DFT results

HSE06@PBE gives monoclinic Ag2GaAlO4 in C2/m (on the lattice of Na2GaAlO4) a calculated energy band gap of 1.90 eV. PBE0@PBE gives Cd4S2TeSe in Amm2 a calculated energy band gap of 1.68 eV. r2SCAN+D3(BJ)-ATM predicts that rhombohedral Sc2InAlO6 in R3 (at 2 GPa) has a calculated energy band gap of 4.61 eV. In the lab, unstrained SnTe (rock-salt, Fm-3m) shows a band gap of 0.3 eV (0 K, direct). DFT-LDA gives cubic tin(II) telluride (+2% biaxial strain in the (001) plane) a calculated energy band gap of 0.00 eV. GW (G₀W₀@PBE) predicts that tetragonal GaAlN2 in P4/mmm (-3% uniaxial strain along [001]) has a calculated energy band gap of 1.89 eV. When unstrained GaP (zinc blende, F-43m) is measured, the band gap is 2.26 eV (indirect). RPBE+D3 predicts that cubic gallium phosphide (+2.4% biaxial strain in the (001) plane, other dimensions held) has a calculated energy band gap of 1.21 eV. Measurements on InSbSe3 (Pnma) find a band gap of 0.92 eV (optical measurement). HSE06 hybrid DFT gives rhombohedral InSbSe3 in R3m a calculated energy band gap of 0.00 eV. DFT (PBE) gives a nanosheet of HfSnS4 (on the lattice of HfSnSe4) a calculated energy band gap of 0.45 eV. HSEsol predicts that monoclinic MoV3Se8 in C2/m has a calculated energy band gap of 0.00 eV. Experiment gives unstrained AlP (F-43m) a band gap of 2.45 eV (300 K). r2SCAN meta-GGA predicts that wurtzite AlP in P63mc (+1% uniaxial strain along [11-20]) has a calculated energy band gap of 2.14 eV. PBE0 gives trigonal CdMn3Se4 in P3m1 (+2.4% biaxial strain in the (0001) plane, other dimensions held) a calculated energy band gap of 2.24 eV. r2SCAN meta-GGA predicts that Cs2ZrBr3I3 in R3m (+3% biaxial strain in the (0001) plane, other dimensions held) has a calculated energy band gap of 2.44 eV. DFT (PBEsol) gives monoclinic Al4P3As in Pm (+1.5% biaxial strain in the (100) plane) a calculated energy band gap of 1.26 eV. B3LYP gives SiS2 in P21/c (+1.5% biaxial strain in the (100) plane) a calculated energy band gap of 4.52 eV. SCAN gives tetragonal TaVS5 in I4mm (at 8 GPa) a calculated energy band gap of 0.00 eV. As measured, BaS (Fm-3m) at ambient pressure has a band gap of 3.78 eV. GW (G₀W₀@LDA) predicts that rock-salt BaS in Fm-3m (at 1 GPa) has a calculated energy band gap of 3.59 eV. HSEsol gives tetragonal Ba3Bi2O6 in I4/mmm (on the lattice of Ba3In2O6) a calculated energy band gap of 1.20 eV. In experiments on SnS (orthorhombic (GeS-type, Pnma)), the band gap is 1.16 eV (single crystal, 20 K, x-polarised optical absorption). HSE06 hybrid DFT gives rock-salt tin monosulfide in Fm-3m (remark: doubtful: the k-points may have missed a band edge, or a crossing of bands) a calculated energy band gap of 0.28 eV. Measurements on unstrained Ta2Ni (C16, I4/mcm) find a band gap of 0 eV (a metal, no gap). DFT (PBE) predicts that tetragonal Ta2Ni in I4/mcm (on the lattice of Zr2Ni) has a calculated energy band gap of 0.00 eV. DFT (PBEsol) gives tetragonal ScGaN2 in P4/mmm (at 6 GPa) a calculated energy band gap of 0.00 eV. r2SCAN meta-GGA gives rhombohedral LuGa2AlS6 in R3 (+3% biaxial strain in the (0001) plane) a calculated energy band gap of 1.48 eV. DFT-LDA gives rhombohedral Sn3S2Se4 in R3 (at 0.5 GPa) a calculated energy band gap of 0.37 eV. Experimentally, unstrained HfS2 (P-3m1) has a band gap of 1.96 eV. PBE+D3(BJ) gives trigonal hafnium disulfide in P-3m1 (on the lattice of HfSe2) a calculated energy band gap of 1.30 eV. HSE06@PBE predicts that PbCaZr2O6 in R3m has a calculated energy band gap of 5.19 eV. DFT (PBEsol) gives tetragonal Sc2AgCuCl8 in P-4 a calculated energy band gap of 2.19 eV. DFT (PBE) predicts that orthorhombic Ni2AlAs in Pmc21 (+3% biaxial strain in the (100) plane, other dimensions held) has a calculated energy band gap of 0.00 eV. PBE0 predicts that trigonal CuP2SbSe6 in P-31c (+0.8% biaxial strain in the (11-20) plane) has a calculated energy band gap of 2.18 eV. HSE06@PBE predicts that cubic cesium lead bromide in Pm-3m (+1% uniaxial strain along [110]) has a calculated energy band gap of 1.97 eV. HSEsol gives monoclinic ZnSn2GeO4 in Cm (at 4 GPa) a calculated energy band gap of 1.67 eV. DFT (PBEsol) gives In3Al3N5P in P3m1 a calculated energy band gap of 0.00 eV. HSE06@PBE gives monoclinic Si3Ge3N8 in C2 a calculated energy band gap of 4.47 eV. HSE06 hybrid DFT gives a nanosheet of PtZrTiS6 (+1.5% biaxial strain in its plane) a calculated energy band gap of 1.84 eV.